In3P2As (P6_3mc) / MACE-MPA-0+D3(BJ) (machine-learned potential) (remark: without LO-TO splitting) / highest optical phonon frequency at Γ 334 cm^-1
TiO2 (P3_221) / DFT (PBEsol) (remark: without LO-TO splitting) / highest optical phonon frequency at Γ 975 cm^-1 [experiment: TiO2 (rutile, P42/mnm): highest zone-centre phonon 826 cm⁻¹ (B2g, highest Raman-active mode)]
W2MoSi6 (C222), at 10 GPa / DFT (PBEsol) (remark: without LO-TO splitting) / highest optical phonon frequency at Γ 447 cm^-1
LuScAl2O6 (Imm2) / SevenNet-l3i5 (machine-learned potential) (remark: without LO-TO splitting) / highest optical phonon frequency at Γ 729 cm^-1
body-centered tetragonal ZnO, at 6 GPa / SevenNet-l3i5 (machine-learned potential) (remark: without LO-TO splitting) / highest optical phonon frequency at Γ 570 cm^-1 [experiment: ZnO (P63mc): highest zone-centre phonon 552 cm⁻¹ (the silent B1 mode, at 10 K, by inelastic neutron scattering, on a single crystal)]
GaAlAsSb (R3m) / DFT (PBE) (remark: without LO-TO splitting) / highest optical phonon frequency at Γ 310 cm^-1
paraelectric CsH2PO4, -1.5% [001] uniaxial strain / DFT (PBEsol) (remark: without LO-TO splitting) / highest optical phonon frequency at Γ 2518 cm^-1 [experiment: unstrained CsH2PO4 (P21): highest zone-centre phonon 2680 cm⁻¹ (80 K, Raman)]
AlIn3O6 (R3) / SevenNet-0+D3(BJ) (machine-learned potential) (remark: without LO-TO splitting) / highest optical phonon frequency at Γ 614 cm^-1